Simulation summary

Compound	Symmetry	Case	Theory	Remark	Result	observed
SrNi2Al9	P6/mmm	neutral Al vacancy (10-fold site), 24-atom cell	DFT-HSE06	-	density of states N(E) averaged over approximately E_F ± 0.4 eV 0.216 states/eV per atom	-
PdIn	C2/m	Hg substituting for In (next to 5 In and 6 Pd), 1 in 15	GAM	doubtful: it includes the strain energy of another functional's geometry	substitution energy E_sub 0.91 eV	-
MnS2 (manganese sulfide)	-	iron substituting for manganese (Fe_{Mn}) in a sheet, 8.33% Fe substitution	DFT-r2SCAN	doubtful: the moment doesn't fit the electron count, so bands are partly filled on this k-mesh	net spin magnetization integrated over the cell 34.79 μ_B; largest on-site spin moment 3.112 μ_B	-
intermetallic ScZrZn2	Fm-3m	neutral zinc on the scandium site (Zn_{Sc}), 32-atom supercell, elemental reference states	DFT (LDA)	doubtful: it includes the strain energy of another functional's geometry	defect formation enthalpy ΔH_f 1.07 eV	-
AlCaSiN3(100) surface	P21	slab thickness = 9.8 Å	DFT-PBEsol	-	electron affinity 1.41 eV	-
Cs2Zn3S4 (cesium zinc sulfide)	Ibam	gallium substituting for zinc (Ga_{Zn}) (site 2 of 2), 1 of 12 replaced	GW (G0W0@r²SCAN)	-	theoretical largest gap near E_F 2.117 eV; theoretical ε(lowest unoccupied) − ε(highest occupied) 1.414 eV	-
Sn3GeSi2	Cm	(010) surface, 4.2 Å film, hydrogen-capped	DFT-r2SCAN	-	surface energy γ relative to the bulk crystal and gas-phase H2 0.290 J/m^2	-
Mo2Ta2Se5Te3	P3m1	bismuth substituting for tellurium (Bi_{Te}) (site 1 of 3), 1 of 9 replaced	MACE-MPA-0 (machine-learned potential)	doubtful: it includes the strain energy of another functional's geometry	substitution energy E_sub 0.91 eV	-
intermetallic LaAu3Al3(100) surface	Pmmn	slab thickness = 8.8 Å	HSE12	doubtful: it includes the strain energy of another functional's geometry	γ_surf 1.19 J/m^2	-
LaRhSn3	I4mm	-	optPBE-vdW	-	density of states N(E) averaged over approximately E_F ± 0.2 eV 0.382 states/eV per atom	-
SrCF	C2/m	-	r²SCAN+rVV10	-	theoretical electronic band gap 3.85 eV	-
intermetallic TaIr	Pmma	tungsten substituting for iridium (W_{Ir}) (site 1 of 2), 1 of 12 replaced	r²SCAN+D3(BJ)+SOC	doubtful: it includes the strain energy of another functional's geometry	substitution energy E_sub 1.88 eV	-
Cu2HgSnTe4	I-42m	Mo substituting for Hg, 1 in 4	DFT-r2SCAN	-	substitution energy E_sub 1.82 eV	-
B7N5P2	R3m	-	DFT-r2SCAN	-	density of states N(E) averaged over approximately E_F ± 0.4 eV 0.051 states/eV per atom	-
intermetallic Ti3Al	I4/mmm	lead substituting for aluminum (Pb_{Al}), 1 of 9 replaced	DFT (LDA)	doubtful: it includes the strain energy of another functional's geometry	substitution energy E_sub 0.57 eV	-
Ba4Mg5La	P4/mmm	(110) surface, 11.8 Å film	DFT-HSE06	doubtful	density of states N(E) averaged over approximately E_F ± 0.2 eV 0.974 states/eV per atom	-
Co3Si (cobalt silicide)	Cmcm	(010) slab, slab thickness = 3.7 Å	DFT-PBEsol	-	γ_surf 2.83 J/m^2	-
RhCo2Ni	I4/mmm	-	SevenNet-l3i5 (machine-learned potential)	-	V/N 11.6 Å3/atom	-
MnSe	P63mc	(10-10) surface, 7.2 Å film	DFT-HSE06	not the ground state	theoretical electronic band gap 2.12 eV	MnSe (P63mc): band gap = 3.5 eV (nanostructure, optical gap)
intermetallic Co4Ni(110) surface	I4/m	slab thickness = 11.6 Å	vdW-DF-C09	-	density of states N(E) averaged over approximately E_F ± 0.2 eV 1.093 states/eV per atom; spin polarization around the Fermi energy -71.11 %; largest on-site spin moment 1.936 μ_B	-
ScTe (scandium telluride)	P4/nmm	neutral tellurium interstitial (Te_{i}), cell size N_atoms = 32	SOGGA	-	density of states N(E) averaged over approximately E_F ± 0.4 eV 0.681 states/eV per atom	-
Cu3In	P63/mmc	Hg substituting for In, 1 in 6	DFT-r2SCAN	-	cell parameter a 5.453 angstrom; lattice constant c 4.312 angstrom; ⟨d_NN⟩ (dopant site, 12-fold coordination) 2.738 angstrom; volume change per atom 0.129 %	-
Zn3Al	I4/mmm	neutral Zn-on-Al antisite, 32-atom cell	DFT-r2SCAN	-	average nearest-neighbor outward relaxation at the defect site -0.011 angstrom; largest host-atom relaxation distance 0.020 angstrom	-
beta-Ge3N4(0001) surface	-	slab thickness = 7.7 Å	TM	-	electron affinity 4.86 eV	-
intermetallic Mg3PtAu2(110) surface	P4/mmm	slab thickness = 9.0 Å	HSE12s	doubtful	density of states N(E) averaged over approximately E_F ± 0.2 eV 0.361 states/eV per atom	-
D022 Al3V(100) surface	I4/mmm	slab thickness = 7.5 Å	DFT-r2SCAN	doubtful	vacuum work function 4.54 eV	-
CaV2O6	C2/c	(110) surface, 14.0 Å film	BEEF-vdW	-	theoretical min. direct gap 3.036 eV	-
ThSi2-type YSi2	-	-	r²SCAN+SOC	-	density of states N(E) averaged over approximately E_F ± 0.4 eV 0.424 states/eV per atom	-
Sr2Cu4AlGe3 (strontium copper aluminum germanide)	P-4m2	neutral vacancy on the copper sublattice (V_{Cu}) (site 2 of 3), 30-atom supercell, elemental reference states	r²SCAN+SOC	doubtful: it includes the strain energy of another functional's geometry	defect formation enthalpy ΔH_f 1.08 eV	-
L12 PtFe3	Pm-3m	lithium substituting for iron (Li_{Fe}), 1 of 24 replaced	DFT-HSE06	-	net spin magnetization integrated over the cell 75 μ_B; largest on-site spin moment 3.439 μ_B	-
intermetallic Rh3Sn	Pm-3m	antimony substituting for tin (Sb_{Sn}), 1 of 8 replaced	AM05	-	density of states N(E) averaged over approximately E_F ± 0.4 eV 1.117 states/eV per atom	-
intermetallic ScCu8Sn3	P3m1	neutral hydrogen interstitial (H_{i}), cell size N_atoms = 36	HISS	-	density of states N(E) averaged over approximately E_F ± 0.4 eV 0.248 states/eV per atom	-